First-principles data

Within DFT-HSE06, GaAlS2Se [Cm] (+1% biaxial strain in the (100) plane) is found to have a theoretical band gap of 2.90 eV. Within HISS, Zn3V2 [P-1] is found to have a theoretical band gap of 0.00 eV. Experiment gives Mo (Im-3m) a band gap of 0 eV (a metal, no gap). Within DFT-HSE06, A15 molybdenum is found to have a theoretical band gap of 0.00 eV. Within DFT-HSE06, Zn2AuMg3 [P4/mmm] is found to have a theoretical band gap of 0.00 eV. HgMgNaSb [F-43m] was studied in PBEsol+D3, where its theoretical band gap equals 0.28 eV. Zn2Mg2S3Te [Amm2] (under an applied pressure of 4 GPa) was studied in DFT-PBEsol, where its theoretical band gap equals 1.01 eV. Within DFT-r2SCAN, gallium arsenate [I-4] (at the lattice parameters of AlAsO4) is found to have a theoretical band gap of 4.30 eV. MoTiGe2Si2 [Amm2] was studied in HSE03, where its theoretical band gap equals 0.00 eV. When AlH3 (R-3c) is measured, the optical gap is 3.72 eV (powder, UV-vis diffuse reflectance absorption edge). aluminum hydride [Immm] was studied in HSE06+D3(BJ), where its theoretical band gap equals 3.24 eV. Within TASK, HgRb2GeSe4 [I-42m] ((100)-plane biaxial strain: -1.5%, cell clamped out of plane) is found to have a theoretical band gap of 2.35 eV. LiYRhSb [F-43m] was studied in DFT (LDA), where its theoretical band gap equals 0.89 eV. When unstrained WP (B31, Pnma) is measured, the band gap is 0 eV (a metal, no gap). MnP-type tungsten phosphide [Pnma] (-1% biaxial strain parallel to (010)) was studied in r2SCAN-L, where its theoretical band gap equals 0.00 eV. Within DFT-r2SCAN, PbCuF6 [R-3] is found to have a theoretical band gap of 0.00 eV. Hf2Si [I4/mcm] (-1% uniaxial strain along [110]) was studied in TM, where its theoretical band gap equals 0.00 eV. Within DFT (LDA), ZnCd3Se3Te [Cm] (under an applied pressure of 4.5 GPa) is found to have a theoretical band gap of 0.34 eV. Within DFT-HSE06, Sb2Se2Te [R3m] is found to have a theoretical band gap of 0.61 eV. GaTi2Ge3 [Amm2] ((001)-plane biaxial strain: +2.4%, cell clamped out of plane) was studied in DFT-HSE06, where its theoretical band gap equals 0.00 eV. Within r2SCAN0, CuCdGaS3 [Cm] (on the lattice of CuCdAlS3) is found to have a theoretical band gap of 2.37 eV. Within LDA+U, SnNi4SiO8 [F-43m] is found to have a theoretical band gap of 2.09 eV. Al4Ir6VTa [I4/mmm] was studied in HISS, where its theoretical band gap equals 0.00 eV. In7P2As2Sb3 [R3m] ([0001] axis strained uniaxially by +2.4%) was studied in DFT-HSE06, where its theoretical band gap equals 0.00 eV. Within PBEsol+DMFT, Nb2Sc5O12 [C2/m] (-1% biaxial strain parallel to (100)) is found to have a theoretical band gap of 0.00 eV. NiPt2W [P4/mmm] was studied in DFT-HSE06, where its theoretical band gap equals 0.00 eV. Within DFT-r2SCAN, V4MoAl [P4/mmm] (at 4 GPa) is found to have a theoretical band gap of 0.00 eV.